{"formula": "Ca2BiO6As", "sg": "Cmc21, no. 36", "case": "start: r²SCAN", "xc": "GW (G0W0 from r²SCAN)", "calculated band-gap energy [eV]": 5.40}
{"formula": "Ga4V2O9", "sg": "C2/m", "xc": "r²SCAN+U", "calculated E_g^dir [eV]": 1.68, "calculated band gap including spin-orbit coupling [eV]": 1.67}
{"formula": "TmAgTe2", "sg": "P-3m1", "xc": "r²SCAN+rVV10", "formation energy from the elements [eV/atom]": -1.05}
{"formula": "GaNaTe2", "sg": "I4/mcm, no. 140", "xc": "G0W0 from r²SCAN (with r²SCAN's spin-orbit coupling added)", "minimum vertical band gap from one-shot GW with spin-orbit coupling [eV]": 1.47, "calculated ΔE_g (direct minus fundamental, SOC-corrected G0W0) [eV]": 0.30}
{"formula": "Cd2SnSiP4", "sg": "I-4", "case": "B on P's site", "xc": "the study of a defect (r²SCAN, against HSE06's band edges)", "ΔH_f of the defect at E_F = E_VBM + E_g/2 in its most favorable growth limit [eV]": 2.81}
{"formula": "Lu3Pt4", "sg": "R-3", "xc": "r²SCAN+rVV10", "crystal density [g/cm^3]": 16.30, "decomposition energy ΔE_d (compound minus competing phases) [meV/atom]": -6, "cohesion energy [eV/atom]": 6.78, "N(E_F) [per eV per atom]": 0.33}
{"formula": "Ni4Li3Ge2", "sg": "P-3m1, no. 164", "xc": "DFT-r2SCAN", "E_form of the lowest-energy stoichiometric antisite pair [eV]": 0.38}
{"formula": "In2Ca3Cl8", "sg": "R-3m, no. 166", "xc": "r²SCAN+rVV10", "crystal density [g/cm^3]": 2.56, "decomposition energy ΔE_d (compound minus competing phases) [meV/atom]": 48, "cohesion energy [eV/atom]": 3.92}
{"formula": "Ni31Si12(01-12) surface", "sg": "P321, no. 150", "case": "without spin polarization", "xc": "DFT-PBEsol", "E_vac − E_F [eV]": 4.88}
{"formula": "alpha-magnesium sulfate", "case": "without spin polarization", "xc": "DFT-r2SCAN", "cell volume per atom [Å3/atom]": 11.0, "experiment": "MgSO4 (Cmcm): volume = 11.03 Å³/atom (300 K, diffraction)"}
{"formula": "Ag3Sb4Te8(10-11) surface", "sg": "R-3m, no. 166", "xc": "r²SCAN+rVV10", "surface energy σ [J m⁻²]": 0.42}
{"formula": "Sn2K2Se5(110) surface", "sg": "C2/c, no. 15", "xc": "r²SCAN+rVV10", "ionization potential (IP) [eV]": 5.22}
{"formula": "CeRuAsN", "sg": "P4/nmm", "case": "(001) surface", "xc": "learned potential, on a structure that it relaxed and DFT didn't", "MLIP adsorption energy of H (MLIP-relaxed structure, no DFT relaxation) [eV]": -0.39, "OH adsorption energy E_ads by machine-learned force field (MLFF-optimised geometry, not re-optimised with DFT) [eV]": -1.86, "E_ads(H) − E_ads(OH) (ML potential energies and geometry, not DFT-relaxed) [eV]": 1.47}
{"formula": "SnAg3Te4(100) surface", "sg": "I-42m, no. 121", "xc": "DFT-r2SCAN", "remark": "perhaps lowered by a distortion", "surface energy σ [J m⁻²]": 0.28}
{"formula": "ReWHf(301) surface", "sg": "Imma, no. 74", "xc": "DFT-r2SCAN", "E_vac − E_F [eV]": 4.00}
{"formula": "BiGdS3", "sg": "R3c, no. 161", "xc": "DFT-r2SCAN", "remark": "the magnetic order is undecided", "maximum local magnetic moment [μB]": 6.96, "magnetic polarization J [T]": 0.00, "energy of the lowest non-ferromagnetic order relative to the ferromagnetic state [meV per magnetic atom]": 0.0}
{"formula": "Al4CdSb4S", "sg": "R3m, no. 160", "xc": "G0W0 with spin-orbit coupling", "calculated band-gap energy [eV]": 1.36}
{"formula": "Ti2CaBaO6", "sg": "Fm-3m, no. 225", "xc": "DFT-HSE06", "calculated band-gap energy [eV]": 3.30}
{"formula": "inverse trirutile WV2O6", "xc": "DFT-r2SCAN", "cell volume per atom [Å3/atom]": 10.5, "experiment": "volume = 10.54 Å³/atom (diffraction)"}
{"formula": "Ti2Fe4O9(10-14) surface", "sg": "P-3, no. 147", "xc": "DFT-r2SCAN", "surface energy σ [J m⁻²]": 0.99}
{"formula": "EuLaN2", "sg": "R-3m, no. 166", "xc": "r²SCAN+rVV10", "crystal density [g/cm^3]": 7.69, "decomposition energy ΔE_d (compound minus competing phases) [meV/atom]": 38, "cohesion energy [eV/atom]": 5.43, "N(E_F) [per eV per atom]": 0.76}
{"formula": "ZrNa2I6", "sg": "R-3, no. 148", "case": "vacant I site", "xc": "the study of a defect in DD-RSH-CAM (with r²SCAN+rVV10's lattice and size correction)", "depth of the deepest CTL from the closest band edge (DD-RSH-CAM functional) [eV]": 1.10, "anion vacancy donor level below the conduction band minimum (DD-RSH-CAM) [eV]": 1.10}
{"formula": "ErCuGe", "sg": "P63mc", "case": "(0001) surface", "xc": "DFT-r2SCAN", "surface energy σ [J m⁻²]": 1.72}
{"formula": "MnGe2O6", "sg": "P42/mnm, no. 136", "xc": "DFT-HSE06", "remark": "the magnetic order is undecided", "magnetic moment [μ_B/atom]": 0.00}